Computed values

Compound	Space group	System	Functional	Remark	Result	experimental value
alpha-GeSe	Pnma	-	PBE	doubtful	directionally averaged hole effective mass (harmonic mean) 0.322 mₑ	-
Ge	-	neutral germanium vacancy, pure-element reservoirs, 32-atom supercell	PBEsol	doubtful	formation energy E_f 2.64 eV	Ge (Fd-3m): vacancy formation energy 2 eV (quenching)
AlCu	-	(100) thin film, about 9 Å thick, with nickel in place of the outermost aluminum	PBE	-	WF 4.18 eV	-
Cs5ClBr4	I4/m	-	PBEsol	-	elastic tensor component C33 30.78 GPa; elastic tensor component C44 3.12 GPa	-
MgZnO2	P3m1	neutral vacant magnesium site (site 1 of 3), pure-element reservoirs, 36-atom supercell	PW91	doubtful: it includes the strain energy of another functional's geometry	formation energy E_f 8.81 eV	-
Hf4CN2	I-4m2	neutral vacant hafnium site (5-fold site), pure-element reservoirs, 35-atom supercell	r2SCAN	-	formation energy E_f 4.32 eV	-
InAlO3	P63/mmc	neutral vacant aluminum site, calculated in a cell of 30 atoms	PBE	-	calculated maximum gap around the Fermi energy 2.128 eV; calculated energy of the lowest unoccupied state relative to the highest occupied state 0.000 eV	-
Fe4Ni	I4/m	(110) surface, 4.4 Å film	PBEsol	-	density of states within about 0.2 eV of the Fermi energy 1.273 states/eV per atom; spin polarization around the Fermi energy -65.91 %; maximum spin magnetic moment on a single atom 2.858 Bohr magnetons	-
hcp Sc	-	(0001) surface, 5.2 Å thick film	LDA	-	WF 3.48 eV	Sc (P63/mmc): work function 3.5 eV
GeSi2C2Sn	P3m1	-	PBEsol	-	a-axis lattice constant 3.487 angstrom; lattice constant c 8.769 angstrom	-
Rb2CaZnBr6	Fm-3m	-	PBE	-	electron effective mass m* 0.32 mₑ	-
rock-salt ZrN	Fm-3m	(110) surface, 8.1 Å thick film	PBEsol	doubtful: it includes the strain energy of another functional's geometry	specific surface energy 3.04 J m⁻²	-
CdHg4Se4Te	Imm2	(010) surface, 6.7 Å thick film	PBE	-	average nearest-neighbor distance 2.673 angstrom; distance between the top and bottom atomic planes of the slab 5.031 angstrom; smallest interatomic separation 2.632 angstrom	-
WReS3Te	P21/m	sheet, 1 layer	rVV10	-	density of states within about 0.2 eV of the Fermi energy 0.450 states/eV per atom	-
Bi2Te3-type In2Te3	R-3m	atomically thin sheet, layer number N = 1	PBE+D3(BJ)	-	density of states within about 0.2 eV of the Fermi energy 0.389 states/eV per atom	-
MgGeN2	P3m1	(11-20) surface, 8.0 Å film	HSE06	-	calculated Eg 1.97 eV	MgGeN2 (Pna21): band gap 4.28 eV (film, optical transmittance)